First-principles data

[LDA] Si4C3Ge in #31, As_C center (site 1 of 3), site fraction 1/12 (remark: doubtful: it includes the strain energy of another functional's geometry): substitutional energy = 2.53 eV
[HISS] LaAlTa2O8 in #8, neutral Al_i center, 24 atoms/cell: calculated widest band gap in the vicinity of the Fermi level = 2.897 eV, calculated HOMO-LUMO gap = 1.236 eV, net spin magnetic moment per cell = 1 μ_B, maximum spin magnetic moment on a single atom = 0.344 μ_B
[r²SCAN] Ba3MnN3 in P63/m: a-axis length = 8.113 Å, c lattice constant = 5.521 Å, ρ = 5.371 g cm⁻³, ⟨dNN⟩ = 2.194 Å, shortest nearest-neighbor distance = 1.723 Å [experiment: a = 8.05 Å]
[PBEsol] In5GaSb6 in #1, neutral Vac_In center (site 1 of 3), 36 atoms per supercell, pure elements as reference (remark: doubtful): ΔEf = 2.00 eV
[EAM (force field)] TaMo(110) surface in #139, film thickness 8.0 Å: specific surface energy = 2.50 J m⁻²
[PBEsol] Y2Zr2O7(010) surface in #12, film thickness 4.7 Å: specific surface energy = 1.28 J m⁻²
[r²SCAN] In2Al5Sb7 in #119, Sn_Al center (site 3 of 3), site fraction 1/10: a-axis length = 4.468 Å, c lattice constant = 44.34 Å, ⟨d⟩ from the doped site to its 4 NNs = 2.898 Å, relative change in volume per atom = 1.978 %
[PBEsol] Pd8ZnIn2 in #12: formation energy = -0.40 eV per atom